Computed values

Q: What does LDA give for rock-salt GaN (space group Fm-3m)?
A: The volume is 9 Å³ per atom.
Experiment gives GaN (P63mc) a volume of 11.52 Å³/atom (diffraction).